Calculated properties

- ZrPd3Au2 [Cmmm, no. 65]: DFT (r2SCAN) formation energy -0.59 eV per atom
- ordered Ga0.4Al0.6Sb [I-4m2, no. 119]: r2SCAN+SOC computed band gap 0.96 eV
- K2PdO3 [C2/m, no. 12]: DFT (r2SCAN) volume 14.0 Å³ per atom
- Rb6H4IBr [C2/m]: DFT (r2SCAN) computed smallest direct gap 3.710 eV
- W3MoN4 [Pm]: PET-MAD-S 1.6 (machine-learned potential) bulk modulus 256 GPa
- MgCdSeS [I41md, no. 109]: DFT-PBEsol formation energy -0.92 eV per atom
- MgGa [R-3m, no. 166]: hybrid DFT (HSE06) computed band gap 0.00 eV
- Cd2BiSbO6 [R-3, no. 148]: HISS computed smallest direct gap 3.790 eV
- Cu2TlAlS4 [I-42m]: DFT-PBEsol volume 19.8 Å³ per atom
- Ca2Cu2AsSb [P-6m2, no. 187], (10-10) in-plane biaxial strain of -1.2%: r2SCAN+SOC density of states within about 0.2 eV of the Fermi level 0.143 states/eV per atom, energy relative to the unstrained cell 2.482 meV/atom, mean in-plane stress, positive in tension -1.556 GPa
- GaPS2Se2 [C2]: WC computed smallest direct gap 1.783 eV
- ZnCdGeSiAs4 [I-4, no. 82]: vdW-DF3-opt2 volume 23.8 Å³ per atom
- In3GaTe2Se2 [R3m, no. 160], [1-100], [11-20] shear strain component = +1.5%: rVV10 (remark: without LO-TO splitting) highest zone-center phonon 223 cm⁻¹
- KYS2 [P-3m1, no. 164]: DFT (r2SCAN) mean electronic relative permittivity 4.359, long-wavelength refractive index (mean over directions) 2.088, birefringence (extraordinary less ordinary index) -0.230
- ErMn2Si2 [I4/mmm, no. 139]: hybrid DFT (HSE06) computed band gap 0.00 eV
- TiRuSi [Pnma, no. 62]: DFT (LDA) volume 13.9 Å³ per atom; vs lab value: TiRuSi (Ima2): volume = 14.16 Å³/atom (diffraction)
- In4AlAsP4 [R3m]: DFT (r2SCAN) (remark: without LO-TO splitting) highest zone-center phonon 436 cm⁻¹
- LuAsTe [P4/nmm, no. 129]: hybrid DFT (HSE06) lowest optical phonon at the zone centre (negative if imaginary) -113.8 cm⁻¹
- silver cyanide (AgCN) [P6mm, no. 183]: optB88-vdW (remark: doubtful: it relaxed to a cell whose proportions differ from the given one's by over 8%; without LO-TO splitting) highest zone-center phonon 2207 cm⁻¹; vs lab value: AgCN (R3m): highest zone-centre phonon = 2164 cm⁻¹ (powder, infrared spectroscopy)
- bismuth oxytelluride (Bi2O2Te) [I4/mmm, no. 139], (001) in-plane biaxial strain of +0.8%: TPSS density of states within about 0.2 eV of the Fermi level 0.056 states/eV per atom, energy relative to the unstrained cell 1.284 meV/atom, mean in-plane stress, positive in tension 1.317 GPa
- MgCd3S3Se [P3m1], +2.4% biaxial strain in the (0001) plane: hybrid DFT (HSE06) computed smallest direct gap 2.105 eV
- ZrMoSe4 [P-6m2, no. 187]: DFT (LDA) (remark: without LO-TO splitting) highest zone-center phonon 319 cm⁻¹
- NbVCo10 [C2/m, no. 12]: MACE-MPA-0 (machine-learned potential) formation energy -0.04 eV per atom
- CSbO3 [R-3m, no. 166]: MACE-MPA-0+D3(BJ) (machine-learned potential) highest zone-centre vibration of the computed cell 1440 cm⁻¹